First-principles data

We ran PBE+D3(BJ) on AlB2N2P (space group Cm) (-1.5% uniaxial strain along [001]) (remark: without LO-TO splitting) and found that its highest Γ-point phonon frequency is 1376 1/cm.
We ran Tersoff (force field) on GeSi5 (space group P3m1) (at 3 GPa) (remark: without LO-TO splitting) and found that its highest Γ-point phonon frequency is 547 1/cm.
When ordered Sc$_{0.5}$In$_{0.5}$N (space group Pmn2$_{1}$) (uniaxially strained by +2.4% along [001]) is calculated with r²SCAN+D3(BJ) (remark: without LO-TO splitting), the highest Γ-point phonon frequency is 633 1/cm.
We ran GFN1-xTB (tight binding) on ordered Ga$_{0.875}$Al$_{0.125}$P$_{0.25}$As$_{0.75}$ (space group R3) (remark: without LO-TO splitting) and found that its highest Γ-point phonon frequency is 388 1/cm.
When cubic sodium selenoantimonate (under biaxial strain of -2.4% in the (001) plane) is calculated with PBE (remark: without LO-TO splitting), the highest Γ-point phonon frequency is 244 1/cm.
We ran MACE-MPA-0 (machine-learned potential) on LaLuAl2O6 (space group R32) (remark: without LO-TO splitting) and found that its highest Γ-point phonon frequency is 739 1/cm.
We ran PET-OMat-S (machine-learned potential) on MnFe$_{4}$Co$_{2}$Ni$_{3}$ (space group P4mm) (remark: without LO-TO splitting) and found that its highest Γ-point phonon frequency is 285 1/cm.
We ran PBEsol on CuAl$_{5}$ (space group P-3m1) (remark: without LO-TO splitting) and found that its highest Γ-point phonon frequency is 323 1/cm.
When antifluorite Li2Se (space group Fm-3m) (+0.5% biaxial strain in the (110) plane) is calculated with PBE (remark: without LO-TO splitting), the highest Γ-point phonon frequency is 336 1/cm.
We ran LDA on 2H-tungsten diselenide (space group P6$_{3}$/mmc) (remark: without LO-TO splitting) and found that its highest Γ-point phonon frequency is 310 1/cm. Measurements on WSe2 (P63/mmc) find a highest zone-centre phonon of 310 cm⁻¹ (resonant Raman scattering).
When ZnSn$_{3}$O$_{4}$ (space group P4mm) is calculated with PBE+D3(BJ) (remark: without LO-TO splitting), the highest Γ-point phonon frequency is 544 1/cm.
When B2 CoAl (space group Pm-3m) (+1% uniaxial strain along [111]) is calculated with MACE-MPA-0 (machine-learned potential) (remark: without LO-TO splitting), the highest Γ-point phonon frequency is 290 1/cm.
We ran CHGNet 0.3.0+D3(BJ) (machine-learned potential) on CdSnO$_{2}$ (space group P4mm) (under 1 GPa pressure) (remark: doubtful: it relaxed to a cell whose proportions differ from the given one's by over 8%; without LO-TO splitting) and found that its highest Γ-point phonon frequency is 354 1/cm.
When SnBiSbSe$_{4}$ (space group R3m) is calculated with LDA (remark: without LO-TO splitting), the highest Γ-point phonon frequency is 194 1/cm.
When ordered Ga$_{0.5}$In$_{0.5}$BN$_{2}$ (space group Cm) is calculated with PBEsol (remark: without LO-TO splitting), the highest Γ-point phonon frequency is 965 1/cm.
When zeta-Fe2N-type ditungsten carbide is calculated with PBEsol (remark: without LO-TO splitting), the highest Γ-point phonon frequency is 752 1/cm.
We ran PBEsol on ordered Sr$_{0.5}$Ca$_{0.5}$TiO$_{3}$ (space group I-42m) (under biaxial strain of -2.4% in the (001) plane) (remark: without LO-TO splitting) and found that its highest Γ-point phonon frequency is 842 1/cm.
We ran LDA on CaF2-type nickel disilicide (under biaxial strain of +2.4% in the (001) plane) (remark: without LO-TO splitting) and found that its highest Γ-point phonon frequency is 370 1/cm.
When lead hafnate (space group P4mm) is calculated with PBEsol (remark: without LO-TO splitting), the highest Γ-point phonon frequency is 568 1/cm.
We ran MACE-MPA-0 (machine-learned potential) on CrFeAs$_{2}$ (space group P-3m1) (remark: doubtful: it relaxed to a cell whose proportions differ from the given one's by over 8%; without LO-TO splitting) and found that its highest Γ-point phonon frequency is 225 1/cm.
When ordered Sn$_{0.3}$Ge$_{0.3}$Si$_{0.4}$ (space group Imm2) is calculated with LDA (remark: without LO-TO splitting), the highest Γ-point phonon frequency is 447 1/cm.
When ReO3-type tungsten trioxide (uniaxially strained by -1% along [110]) is calculated with PET-OMAD-S (machine-learned potential) (remark: without LO-TO splitting), the highest Γ-point phonon frequency is 597 1/cm.
When ordered Ge$_{0.5}$Si$_{0.5}$O$_{2}$ (space group Cmmm) (under biaxial strain of -2% in the (001) plane) is calculated with PBEsol (remark: without LO-TO splitting), the highest Γ-point phonon frequency is 922 1/cm.
We ran LDA on h-ScN (space group P63/mmc) (remark: without LO-TO splitting) and found that its highest Γ-point phonon frequency is 519 1/cm. Experiment gives ScN (Fm-3m) a highest zone-centre phonon of 340.7 cm⁻¹ (film, spectroscopic ellipsometry).
When lead manganite (space group P6$_{3}$/mmc) is calculated with LDA (remark: without LO-TO splitting), the highest Γ-point phonon frequency is 693 1/cm.
We ran GFN1-xTB (tight binding) on a sheet of PtSe2 (remark: without LO-TO splitting) and found that its highest Γ-point phonon frequency is 218 1/cm.
When ordered Ba$_{0.5}$Ca$_{0.5}$SnO$_{3}$ (space group P4/mmm) is calculated with rigid-ion Morse (force field) (remark: without LO-TO splitting), the highest Γ-point phonon frequency is 790 1/cm.
We ran SevenNet-l3i5 (machine-learned potential) on VWN$_{2}$ (space group Pmm2) (remark: without LO-TO splitting) and found that its highest Γ-point phonon frequency is 634 1/cm.
When Al$_{2}$SbBi (space group R3m) is calculated with LDA (remark: without LO-TO splitting), the highest Γ-point phonon frequency is 317 1/cm.
We ran MACE-MPA-0 (machine-learned potential) on La$_{3}$RuAl$_{2}$O$_{9}$ (space group P4/mmm) (remark: without LO-TO splitting) and found that its highest Γ-point phonon frequency is 756 1/cm.
When NbTi2VSi4 (space group Pmmm) is calculated with PET-OMAD-S (machine-learned potential) (remark: without LO-TO splitting), the highest Γ-point phonon frequency is 409 1/cm.
When Rb$_{4}$PCl (space group P-6m2) is calculated with PET-MAD-S 1.6 (machine-learned potential) (remark: without LO-TO splitting), the highest Γ-point phonon frequency is 167 1/cm.